Computed values

L10 PtZn / PBEsol / unit cell dimension a 2.836 angstrom / cell parameter along the c axis 3.470 angstrom / density ρ 15.50 g/cc / average nearest-neighbor distance 2.652 angstrom [lab value: a = 2.864, c = 3.51 Å (diffraction)]
AlGaN3Sc [I4mm], +4.5% shear strain between [110] and [001] / LDA (remark: doubtful) / conduction-band effective mass 0.24 m_0
VP [P63/mmc] / r²SCAN / atomic volume 13.7 A^3/atom
C3Hf2Ta [P-3m1] / PBE / theoretical electronic band gap 0.00 eV
CrW3 [Fm-3m] / PBEsol / density ρ 17.07 g/cc / average nearest-neighbor distance 2.672 angstrom / unit cell dimension a 6.170 angstrom / average distance between Cr and its 8 nearest neighbours 2.672 angstrom / average distance between W and its 8 nearest neighbours 2.672 angstrom
AlAsNY [P3m1] / MACE-MPA-0 (machine-learned potential) / heat of formation -1.11 eV atom⁻¹
hcp barium / PBEsol / λe-ph 0.396 / electron mean free path at 300 K 4.491 nm
Ti2MoAl5 [P4/mmm] / RPBE (remark: doubtful: the average over energy may be far from the value at the Fermi level itself, and can even change the other way) / D(E) averaged from about 0.2 eV below to about 0.2 eV above EF 0.589 states/eV per atom